First-principles data

DFT (PBEsol) run on GaAlIn2Se6 (space group R3) finished: ρ_calc = 5.747 g/cm3, average distance from each atom to its closest neighbor = 2.586 Å, unit cell dimension a = 6.688 Å, lattice parameter c = 17.91 Å, average distance from the Se site to its first coordination shell = 2.621 Å
DFT (PBE) run on Heusler AlFe2Mn (space group Fm-3m), lattice parameters set to VFe2Al values finished: net spin moment = 0.50 Bohr magnetons per atom [measured: unstrained AlFe2Mn (Fm-3m): saturation moment per atom = 0.33 μB (spontaneous magnetisation)]
DFT (PBE) run on SbI3, nanosheet finished: valence band maximum below the vacuum level = 6.25 eV
DFT-LDA run on B2NAs (space group P-6m2) finished: atomic volume = 12.8 A^3/atom
WC run on Be2NaGe2 (space group P4/nmm) finished: atomic volume = 15.4 A^3/atom
DFT (PBEsol) run on ZrSF2 (space group P4/mmm) finished: elastic constant C33 = 317.8 GPa, elastic constant C44 = 21.61 GPa, polycrystalline Poisson's ratio ν (Hill average) = 0.303, longitudinal wave speed c_L in a polycrystal = 6.905 km/s, isotropic aggregate V_S = 3.668 km/s, Debye characteristic temperature from elastic data = 442.3 K
DFT (PBE) run on ZnCdSeTe (space group P3m1) finished: unit cell dimension a = 4.341 Å, lattice parameter c = 7.230 Å, ρ_calc = 5.410 g/cm3, average distance from each atom to its closest neighbor = 2.633 Å
HSE06@PBE run on SnO (space group Pmn21) finished: computed energy band gap = 2.16 eV [measured: SnO (P4/nmm): band gap = 0.7 eV]